Calculated properties

compound & space group & case & functional & remark & result & experiment \\
\hline
trigonal Cu2YAs2 (11-20) surface & #164 & thickness t = 4.0 Å & LDA & - & E_vac − E_F 4.48 eV & - \\
trigonal GeBi4Te7 & #164 & Hg substituting for Bi (site 1 of 2), site fraction 1/12 & MACE-MPA-0 (machine-learned potential) & doubtful: it includes the strain energy of another functional's geometry & substitutional energy 0.58 eV & - \\
tetragonal ScTbGe (001) surface & #139 & thickness t = 7.7 Å & PBEsol & - & E_vac − E_F 2.44 eV & - \\
B20 NiSi & - & Be substituting for Si, x_Be = 12.5% & vdW-DF3-opt2 & - & density of states within about 0.4 eV of the Fermi energy 0.287 states/eV per atom & - \\
orthorhombic AlBNP & #26 & - & r²SCAN+SOC & - & theoretical width of the largest electronic gap close to E_F 1.074 eV; theoretical occupied-unoccupied gap 1.074 eV & - \\
Ni3AgCu2Sn2 & P-4m2 & Au substituting for Ag, 1 in 4 & SevenNet-l3i5 (machine-learned potential) & - & substitutional energy -0.25 eV & - \\
NaCl-type SnSe (001) surface & - & thickness t = 14.9 Å & MS1 & - & VBM depth below vacuum 3.92 eV & SnSe (orthorhombic (GeS-type, Pnma)): ionisation energy = 4.92 eV ((100) face, XPS secondary cut-off) \\
monoclinic Ag8MgSr3 & #8 & - & HSE06 & - & density of states within about 0.4 eV of the Fermi energy 0.432 states/eV per atom & - \\
PtLa & - & (110)-oriented film, ~13 Å thick, outermost La replaced by Gd & HISS & - & theoretical band-gap energy 0.00 eV & - \\
tetragonal TaNaN2 & #122 & Si substituting for N, site fraction 1/16 & r²SCAN & - & unit-cell edge length a 5.412 Å; length of lattice vector c 8.920 Å; mean distance between the dopant and its 2 nearest neighbours 2.487 Å; volume change per atom 4.624 % & - \\
hexagonal Au15Pt & #187 & neutral Au-site vacancy (site 4 of 5), 32 atoms per supercell & HSE06 & - & density of states within about 0.4 eV of the Fermi energy 0.260 states/eV per atom & - \\
orthorhombic Mg2HgCd2S4Se & #44 & - & LDA & doubtful: it includes the strain energy of another functional's geometry & E_mix (ref. Cd3Mg2S4Se and Hg3Mg2S4Se, both Imm2) 3.356 meV atom⁻¹ & - \\
tetragonal TlLiSe2 (110) surface & #122 & thickness t = 4.2 Å & HSE06 & - & surface energy per unit area 0.26 J m-2 & - \\
tetragonal AlGa4Rh & #140 & - & OFR2 & - & density of states within about 0.4 eV of the Fermi energy 0.356 states/eV per atom & - \\
CrB2 & P63/mmc & - & r²SCAN & - & density of states within about 0.4 eV of the Fermi energy 0.354 states/eV per atom & - \\
orthorhombic Al5As3Se3 & #25 & - & WC & - & average volume per atom 23.9 Å^3/atom & - \\